A neutral Al vacancy in TaIrCoAl [P4mm] (32-atom cell, from the pure elements) was studied in r²SCAN, where its formation energy equals 3.83 eV. Within r2SCAN+SOC, the (100) surface of BaAuAl2Ge [I4mm] (13.3 Å film) is found to have an E_vac − EF of 3.45 eV. the BeZn4S5(100) surface [I-4m2] (3.7 Å film) was studied in r²SCAN, where its E_vac − E_CBM equals 2.77 eV. ScAlGe [I4/mmm] was studied in WC, where its near-Fermi-level density of states (DOS, window half-width ≈ 0.2 eV) equals 0.416 states/eV per atom. Within HSE, Al substituting for Si (next to 4 Ir and 1 Si) in La2Ir3RhSi4 [C222] (1 in 12) is found to have a near-Fermi-level density of states (DOS, window half-width ≈ 0.4 eV) of 0.287 states/eV per atom. the B2CS(110) surface [I-42d] (7.3 Å film) was studied in DFT-LDA, where its E_vac − E_CBM equals 4.65 eV. β-TeI [C2/m] was studied in HSE06+D3(BJ), where its calculated direct gap Eg,dir equals 1.625 eV. In the lab, TeI (P-1) shows a band gap of 1.1 eV (300 K, thermal activation). A neutral aluminum vacancy defect (Vac(Al)) in ordered Ga0.75Al0.25P0.5Sb0.5 [C2] (32-atom cell, from the pure elements) was studied in HSE (remark: doubtful: it includes the strain energy of another functional's geometry), where its formation energy equals 3.77 eV.